{"compound": "Li-Au compound LiAu2", "space_group": "Fd-3m", "method": "r2SCAN", "G [GPa]": 30, "modulus of elasticity [GPa]": 80}
{"compound": "Sc-Al compound Sc2Al7", "space_group": "C2/m", "method": "PBE", "G [GPa]": 46, "modulus of elasticity [GPa]": 115}
{"compound": "orthorhombic perovskite YGaO3", "system": "without spin polarization", "method": "r2SCAN", "G [GPa]": 94, "modulus of elasticity [GPa]": 245}
{"compound": "Os-Ir-Cu compound Os7Ir2Cu", "space_group": "P-6m2", "method": "PBE", "G [GPa]": 196, "modulus of elasticity [GPa]": 493}
{"compound": "BaAgF4 (barium silver fluoride)", "space_group": "I4/mcm", "method": "r2SCAN+rVV10", "G [GPa]": 17, "modulus of elasticity [GPa]": 46}
{"compound": "RbAl2AsO6", "space_group": "P-31m", "method": "r2SCAN+rVV10", "G [GPa]": 40, "modulus of elasticity [GPa]": 102}
{"compound": "HgCdAl4O8", "space_group": "F-43m", "method": "r2SCAN", "G [GPa]": 66, "modulus of elasticity [GPa]": 177}
{"compound": "K2AlF5", "space_group": "P4/mmm", "method": "r2SCAN+rVV10", "G [GPa]": 20, "modulus of elasticity [GPa]": 50}
{"compound": "TaV2", "space_group": "P63/mmc", "method": "r2SCAN", "G [GPa]": 61.7, "modulus of elasticity [GPa]": 169, "observed": "TaV2 (Fd-3m): shear modulus 47.8 GPa (10 K, resonant ultrasound spectroscopy); TaV2 (alloy, Im-3m): Young's modulus 143.8 GPa (295 K, resonant ultrasound spectroscopy)"}
{"compound": "Pr-Ni compound PrNi2", "space_group": "Fd-3m", "method": "PBE", "G [GPa]": 35.6, "modulus of elasticity [GPa]": 96}
{"compound": "hexagonal Laves phase YOs2", "method": "PBE", "G [GPa]": 50.5, "modulus of elasticity [GPa]": 140}
{"compound": "ThB6 (thorium boride)", "space_group": "Pm-3m", "system": "without spin polarization", "method": "PBE", "G [GPa]": 121, "modulus of elasticity [GPa]": 301}